* CaVB₄ (P6/mmm): PET-MAD-S 1.6 (machine-learned potential) Hill shear modulus 182.9 GPa, Young's modulus E in the Hill approximation 405.0 GPa, c11 468.8 GPa, c12 32.46 GPa, c13 54.13 GPa, c33 338.5 GPa
* SnC₅Si₂ (I-4): GFN1-xTB (tight binding) CBM effective mass 0.96 mₑ
* CaC2-type cerium dicarbide, (110) surface plane, d_slab = 15.7 Å: DFT (LDA) WF 2.98 eV [observed: CeC2 (I4/mmm): work function 2.49 eV]
* CoPtAl2 (P21): DFT (LDA) (remark: doubtful: it includes the strain energy of another functional's geometry) formation energy per atom -0.75 eV per atom
* Sr₂Ca₄La (P3m1), V(Ca) (q = 0) center (next to 6 Ca and 6 Sr), 28-atom host supercell: DFT-r2SCAN average outward relaxation of the first-neighbor shell around the defect -0.026 angstrom, maximum host-atom displacement 0.073 angstrom
* Pt4Ag (R-3m), (10-11) surface, 9.5 Å film: vdW-DF-C09 WF 5.47 eV
* Pt₄Pd₃Sb (I4/mmm), (100) surface plane, d_slab = 6.0 Å: HSE12s (remark: doubtful: it includes the strain energy of another functional's geometry) γ_surf 1.52 J/m²
* Ag₄Cu₃ (C2/m), (001) surface plane, d_slab = 22.6 Å: SCAN+rVV10 (remark: doubtful) WF 4.34 eV
* Cs₂AuBr₇ (I4/mmm): DFT-PBEsol lowest Γ-point phonon frequency excluding acoustic modes (imaginary reported as negative) 22.24 cm-1
* kagome-staircase nickel orthovanadate, F(O) center (site 2 of 3), substituted fraction x = 1/16: TM (remark: doubtful: it includes the strain energy of another functional's geometry) energy of substitution -0.15 eV
* RbScSe₂O₆ (P6₃mc), V(O) (q = 0) center (3-fold site), 40-atom host supercell: DFT-r2SCAN computed widest band gap in the vicinity of the Fermi level 2.483 eV, computed gap between the highest occupied and lowest unoccupied levels 2.483 eV [observed: undoped RbScSe2O6 (P63mc): optical gap 4.9 eV (298 K, UV-vis diffuse reflectance)]
* PdNiF6 (R-3), Pt substituting for Ni, 1 in 4: r²SCAN+rVV10 total spin moment m_s of the cell 4 μB, max. atomic spin moment m_s 1.772 μB
* tetragonal yttrium oxychloride (P4/nmm): DFT-HSE06 computed widest band gap in the vicinity of the Fermi level 6.497 eV, computed gap between the highest occupied and lowest unoccupied levels 6.497 eV
* BaAgBi (P-6m2), V(Bi) (q = 0) center, 24-atom supercell, referenced to the pure elements: r²SCAN+SOC (remark: doubtful: it includes the strain energy of another functional's geometry) ΔE_f 2.82 eV
* PtPd₃Se₈ (C2/m): optB88-vdW near-Fermi-level density of states (DOS, window half-width ≈ 0.4 eV) 0.367 states/eV per atom
* Ca₂MgZn₄Ge₃ (P-4m2), Ag(Mg) center, substituted fraction x = 1/4: DFT-r2SCAN a-axis length 4.171 angstrom, lattice parameter c 11.04 angstrom, mean dopant-site bond length (CN = 8) 2.772 angstrom, change in cell volume per atom -0.299 %